GGA-PBE run on SrZrO₃ (Pnma) finished: lattice parameter along the a axis = 5.877 angstrom, b = 8.256 angstrom, c-axis length = 5.823 angstrom; vs experiment: a = 5.817, b = 8.205, c = 5.796 Å (quoted experiment, on the paper's own axes)
r2SCAN0 run on tetragonal spinel LiZnNbO₄ (P4₃22) finished: mean atomic volume = 10.9 Å³ per atom; vs experiment: volume 11.07 Å³/atom (293 K, diffraction)
rVV10 run on Cs2KMnF6 (Fm-3m) finished: magnetic moment per atom = 0.40 μ_B/atom
AM05 run on zincblende InSb (F4̄3m) finished: νTO(Γ) = 171 1/cm; vs experiment: zone-centre TO phonon 22.6 meV, or 182 cm⁻¹ (300 K)
r2SCANh run on zinc-blende AlP (F-43m), on the r2SCAN structure finished: calculated direct band gap = 4.42 eV; vs experiment: smallest direct gap 3.55 eV (300 K)
rVV10 run on rutile MnF₂ finished: lattice parameter along the a axis = 4.895 angstrom, c-axis length = 3.329 angstrom; vs experiment: a = 4.874, c = 3.311 Å (diffraction)
r²SCAN run on Zr5Pb3 (P63/mcm) finished: E_coh = 4.98 eV per atom
HSE06+D3 run on scheelite-type BaWO4 (I41/a) finished: formation energy from the elements = -2.68 eV per atom; vs experiment: formation enthalpy -407.7 kcal/mol (298 K)
GGA-PBEsol run on euclase (BeAlSiO₄(OH)) finished: elastic modulus C33 = 304 GPa, elastic modulus C44 = 99.7 GPa, elastic modulus C66 = 77.2 GPa
r²SCAN run on CoPS₃ (C2/m) finished: m_spin(Co) = 2.45 μB; vs experiment: ordered moment 3.36 μB (monoclinic layered, single crystal, for Co, 4 K, single-crystal neutron diffraction)
r2SCANh run on monoclinic Ag₂Te finished: formation energy from the elements = -0.14 eV per atom; vs experiment: formation enthalpy -36 kJ/mol, or -0.124 eV/atom (monoclinic, 298 K)
GGA-PBE run on D019 LaAl₃ finished: formation energy from the elements = -0.45 eV per atom; vs experiment: formation enthalpy -176 kJ/mol, or -0.456 eV/atom (powder, direct calorimetry)
rVV10 run on Ca₃Fe₂Si₃O₁₂ garnet finished: bulk elastic modulus = 141 GPa; vs experiment: bulk modulus 157 GPa (andradite garnet, adiabatic)
revPBE+D3 run on MnSn₂ (I4/mcm) finished: mean atomic volume = 18.8 Å³ per atom; vs experiment: volume 19.94 Å³/atom (157 K, diffraction)
SCAN run on KZn₄(BO₃)₃ (P2/c) finished: formation energy from the elements = -2.13 eV per atom
revPBE run on α-LiZnPO₄ finished: formation energy from the elements = -2.02 eV per atom
revPBE run on OsSe2 (Pa-3) finished: lattice parameter along the a axis = 6.033 angstrom; vs experiment: a = 5.94 Å (C2 (pyrite type), diffraction)
optB88-vdW run on Li₂SO₄·H₂O (P2₁) finished: lattice parameter along the a axis = 5.455 angstrom, b = 4.825 angstrom, c-axis length = 8.148 angstrom, β angle = 107.16 deg; vs experiment: a = 5.448, b = 4.834, c = 8.141 Å (single crystal, 90 K, single-crystal X-ray diffraction, on the paper's own axes)
LC-ωPBE run on chalcopyrite AgGaSe2 (I-42d), on the r2SCAN structure finished: calculated direct band gap = 5.91 eV; vs experiment: band gap 1.74 eV (chalcopyrite, direct)
r²SCAN run on rutile MgF₂ finished: elastic modulus C33 = 214 GPa, elastic modulus C44 = 58.8 GPa, elastic modulus C66 = 104 GPa; vs experiment: C33 199 GPa (tetragonal, single crystal, 298 K), C44 56.5 GPa (single crystal), C66 95.6 GPa (single crystal, 300 K)
r2SCAN+rVV10 run on LaAuSb₂ (P4/nmm) finished: E_coh = 4.28 eV per atom
G₀W₀@r2SCAN run on Na₃Sn₂ClF₆ (R3̄c), r2SCAN-optimized structure finished: calculated direct band gap = 5.98 eV
vdW-DF-cx run on Heusler Co₂TiGa finished: lattice parameter along the a axis = 5.765 angstrom; vs experiment: a = 5.85 Å (Heusler)
r2SCANh run on wadeite-type K₂Si₄O₉ finished: lattice parameter along the a axis = 6.602 angstrom, c-axis length = 9.511 angstrom; vs experiment: a = 6.612, c = 9.51 Å (diffraction)